[DFT (PBEsol)] TiIrO4 in Cmmm, #65, +1% strain applied along the [001] axis (remark: without LO-TO splitting): highest-frequency Γ mode without LO–TO splitting = 767 1/cm
[PET-OMat-S (machine-learned potential)] Co2NiSi6 in I4/mmm, #139, -1.2% (001) biaxial strain (remark: without LO-TO splitting): highest-frequency Γ mode without LO–TO splitting = 383 1/cm
[PET-OMat-S (machine-learned potential)] CuPt-ordered InGaAs2, +3% (0001) biaxial strain (remark: without LO-TO splitting): highest-frequency Γ mode without LO–TO splitting = 227 1/cm
[Stillinger-Weber (force field)] CdHgZn2S4 in P3m1, #156, +2.4% biaxial (0001) strain at constant perpendicular cell length (remark: without LO-TO splitting): highest-frequency Γ mode without LO–TO splitting = 424 1/cm
[DFT (PBEsol)] Zn2SeS in P-4m2 (remark: without LO-TO splitting): highest-frequency Γ mode without LO–TO splitting = 286 1/cm
[PET-MAD-S 1.6 (machine-learned potential)] ScZn2Te3F in P-6m2, #187 (remark: without LO-TO splitting): highest-frequency Γ mode without LO–TO splitting = 282 1/cm
[SevenNet-0 (machine-learned potential)] NaHMn2O5 in Cm, #8 (remark: not the ground state; without LO-TO splitting): highest-frequency Γ mode without LO–TO splitting = 3572 1/cm
[PET-OMat-S (machine-learned potential)] Pd2RuPtSi8 in Pmm2, #25 (remark: without LO-TO splitting): highest-frequency Γ mode without LO–TO splitting = 360 1/cm
[PET-OMat-S (machine-learned potential)] ZrTi3Si4 in Pm, #6 (remark: without LO-TO splitting): highest-frequency Γ mode without LO–TO splitting = 428 1/cm
[DFT-LDA] CsCdF3 (cesium cadmium fluoride) in Pm-3m, #221, keeping the CsPbF3 lattice (remark: doubtful; without LO-TO splitting): highest-frequency Γ mode without LO–TO splitting = 199 1/cm
[PET-OMat-S (machine-learned potential)] Ru4GeSn in P-6 (remark: without LO-TO splitting): highest-frequency Γ mode without LO–TO splitting = 329 1/cm
[SevenNet-0 (machine-learned potential)] Zn2SeTe in Pmn21, #31 (remark: without LO-TO splitting): highest-frequency Γ mode without LO–TO splitting = 182 1/cm
[DFT (PBEsol)] BaS2 (barium disulfide) in I4/mmm, #139 (remark: without LO-TO splitting): highest-frequency Γ mode without LO–TO splitting = 501 1/cm [lab value: BaS2 (C2/c): highest zone-centre phonon = 474 cm⁻¹ (nanostructure, Raman)]
[Stillinger-Weber (force field)] HgZnS2 in P63mc, #186, +0.8% strain applied along the [11-20] axis (remark: without LO-TO splitting): highest-frequency Γ mode without LO–TO splitting = 449 1/cm
[PET-OMat-S (machine-learned potential)] MgGdIr4 in F-43m (remark: without LO-TO splitting): highest-frequency Γ mode without LO–TO splitting = 233 1/cm
[MACE-MPA-0 (machine-learned potential)] alpha-GeTe in R3m, +3% biaxial strain in the (0001) plane (remark: without LO-TO splitting): highest-frequency Γ mode without LO–TO splitting = 125 1/cm [lab value: unstrained GeTe (rhombohedral, R3m): highest zone-centre phonon = 122 cm⁻¹ (A1 mode, Raman)]
[r2SCAN meta-GGA] LuAuSn in F-43m, #216, 1 GPa (remark: without LO-TO splitting): highest-frequency Γ mode without LO–TO splitting = 145 1/cm
[PET-OMAD-S (machine-learned potential)] YSi3 in Pm-3m, at 10 GPa (remark: without LO-TO splitting): highest-frequency Γ mode without LO–TO splitting = 342 1/cm
[Tersoff (force field)] GeSi3 in R3m, #160, +4.5% (0001) biaxial strain (remark: without LO-TO splitting): highest-frequency Γ mode without LO–TO splitting = 488 1/cm [lab value: Si0.75Ge0.25 (diamond-type random alloy, Fd-3m): highest zone-centre phonon = 502 cm⁻¹ (film, 300 K, Raman scattering)]
[DFT (PBE)] ZnSnO3 (zinc metastannate) in P2/c, #13, -3% (001) biaxial strain (remark: without LO-TO splitting): highest-frequency Γ mode without LO–TO splitting = 675 1/cm
[SevenNet-l3i5 (machine-learned potential)] Ga3NPAs in P3m1, #156 (remark: without LO-TO splitting): highest-frequency Γ mode without LO–TO splitting = 493 1/cm
[DFT (PBEsol)] Ba2AgSb in Fm-3m, #225, +3% biaxial (001) strain at constant perpendicular cell length (remark: without LO-TO splitting): highest-frequency Γ mode without LO–TO splitting = 84 1/cm
[PET-OMAD-S+D3(BJ) (machine-learned potential)] CuScCl4 in P2/m, #10 (remark: without LO-TO splitting): highest-frequency Γ mode without LO–TO splitting = 340 1/cm
[DFT (PBE)] ZrO2 (zirconia) in I41/amd, #141, keeping the TiO2 lattice (remark: without LO-TO splitting): highest-frequency Γ mode without LO–TO splitting = 852 1/cm [lab value: unstrained ZrO2 (monoclinic, P21/c): highest zone-centre phonon = 757 cm⁻¹ (highest Raman-active mode, Raman spectroscopy)]
[SevenNet-l3i5 (machine-learned potential)] CoCu2Ni in Cm (remark: without LO-TO splitting): highest-frequency Γ mode without LO–TO splitting = 294 1/cm
[SevenNet-l3i5 (machine-learned potential)] HfZrGe2O8 in P-4m2 (remark: without LO-TO splitting): highest-frequency Γ mode without LO–TO splitting = 718 1/cm
[DFT (PBEsol)] K4PbP2 in R-3m, #166 (remark: without LO-TO splitting): highest-frequency Γ mode without LO–TO splitting = 236 1/cm
[RPBE] atokite (Pd3Sn) (remark: without LO-TO splitting): highest-frequency Γ mode without LO–TO splitting = 181 1/cm
[r2SCAN meta-GGA] In3SbP2 in I-4m2, -1.5% biaxial strain in the (110) plane, other dimensions held (remark: without LO-TO splitting): highest-frequency Γ mode without LO–TO splitting = 313 1/cm [lab value: In3SbP2 (alloy, F-43m): highest zone-centre phonon = 295 cm⁻¹ (film, room-temperature Raman scattering)]
[PET-MAD-S 1.6 (machine-learned potential)] Pb4SSe3 in Pmmm, #47 (remark: without LO-TO splitting): highest-frequency Γ mode without LO–TO splitting = 174 1/cm
[PET-OMat-S (machine-learned potential)] HgZn5Te6 in Pm, #6 (remark: without LO-TO splitting): highest-frequency Γ mode without LO–TO splitting = 176 1/cm
[DFT (PBE)] TiO2 (titanium dioxide) in R32, #155, keeping the SnO2 lattice (remark: without LO-TO splitting): highest-frequency Γ mode without LO–TO splitting = 847 1/cm [lab value: unstrained TiO2 (rutile, P42/mnm): highest zone-centre phonon = 826 cm⁻¹ (single crystal, B2g mode)]